1. VZr2C3 (space group #71): PBEsol volume 11 Å³/atom
2. TiLu2O5 (space group #15): AK13 (remark: doubtful) hole mass (harmonic mean over directions) 3.467 m_e
3. 2H-indium monoarsenide: vdW-DF2 (remark: without LO-TO splitting) top optical phonon 184 cm-1; vs measured: InAs (P63mc): highest zone-centre phonon = 217.2 cm⁻¹ (nanostructure, 78 K, Raman scattering)
4. MgCaRb2Sb2 (space group #115): PBEsol (remark: doubtful) static permittivity 12
5. Ga2ZnAgLa (space group #119): PBEsol+SOC calculated band gap 0.0 eV
6. Hf3SeS5 (space group R3): r2SCAN+D3(BJ) energy of formation -1.8 eV/atom
7. Sn2OFBr (space group #67), [010], [001] shear strain component = +3.6%: r²SCAN (remark: without LO-TO splitting) top optical phonon 427 cm-1
8. indium monoantimonide (space group #63), (010) in-plane biaxial strain of +2.4%: r²SCAN longest distance from Sb to its first shell of neighbours 4.231 Å, strain normal to the (010) plane -1.386 %
9. PdCo4Mn (space group #10): PBEsol+SOC calculated band gap 0.0 eV
10. MoPt2-type Pt2V, under biaxial strain of -2.25% in the (010) plane, other dimensions fixed: r²SCAN calculated band gap 0.0 eV
11. RbScIn2I6 (space group R3): PET-MAD-S 1.6 (machine-learned potential) bulk modulus 10 GPa
12. LaInCu2O4 (space group P2/m): revM11 calculated band gap 8.4 eV
13. ZnCdMg2O4 (space group #99): HLE17 (remark: doubtful) hole mass (harmonic mean over directions) 0.829 m_e
14. PtCoW2 (space group #25): PBEsol energy of formation -0.1 eV/atom
15. InY2Se (space group #166): PBEsol volume 26 Å³/atom
16. LiO2Cl (space group #63): DD-r2SCANH calculated band gap 7.1 eV
17. Ga2Al3PBi4 (space group #160): HISS volume 29 Å³/atom
18. CoMo2 (space group #140): PBEsol lowest optical phonon at the zone centre (negative if imaginary) 109.5 cm⁻¹
19. tetragonal TiSnO3 (space group #99): PET-OMAD-S (machine-learned potential) elastic constant C44 36.22 GPa, highest zone-centre vibration of the computed cell 826.3 cm⁻¹, Poisson's ratio (Hill average) 0.272, longitudinal speed of sound in a polycrystal 5.043 km/s, transverse speed of sound in a polycrystal 2.821 km/s, elastic Debye temperature 399.4 K
20. Mo2SSe2Te (space group #156), lattice fixed to that of Sn2SSe2Te: r2SCAN+rVV10 net moment 0.7 μB/atom
21. Sn5GeSi3C3 (space group Cm): HSE06 energy of formation 0.7 eV/atom
22. RuB2-type osmium diboride: LDA volume 9 Å³/atom; vs measured: volume = 9.18 Å³/atom (diffraction)
23. RhAu2Zn3 (space group P4/mmm): PBEsol (remark: without LO-TO splitting) top optical phonon 210 cm-1
24. InRh (space group #194), lattice fixed to that of PdIn: rSCAN (remark: doubtful) mean Fermi velocity 2.385 10⁵ m/s
25. PdMgTe (space group #216): PBEsol density of states within about 0.2 eV of the Fermi level 0.090 states/eV per atom, shear modulus (Hill average) 25.79 GPa, Young's modulus (Hill average) 70.28 GPa, elastic constant C11 110.4 GPa, elastic constant C12 72.50 GPa, elastic constant C44 31.70 GPa
26. Zn2SnCdTe4 (space group #82), +1.5% axial strain in the [001] direction: PBEsol volume 33 Å³/atom
27. ScZrNi2 (space group Fm-3m): r²SCAN volume 16 Å³/atom
28. InGaAl3P5 (space group R3m): optB88-vdW (remark: doubtful: it includes the strain energy of another functional's geometry) energy of formation -0.6 eV/atom
29. In4GeSb2Se (space group #121): r²SCAN density 5.463 g/cm³, mean distance to the nearest neighbour 2.699 Å, lattice constant a 6.372 Å, lattice constant c 12.79 Å, mean distance from the Se site to its 4 nearest neighbours 2.798 Å
30. ZnCu2GeS2Se2 (space group #42): r²SCAN lowest optical phonon at the zone centre (negative if imaginary) 69.97 cm⁻¹, mean lattice thermal conductivity at 300 K 6.673 W/(m K), mean lattice thermal conductivity at 300 K with a single isotope of each element 6.751 W/(m K)
31. BeCd2ZnTe4 (space group R3m): SG4 mean electron mass 0.09 m_e
32. Ga2In2NSb3 (space group #156): HSEsol volume 26 Å³/atom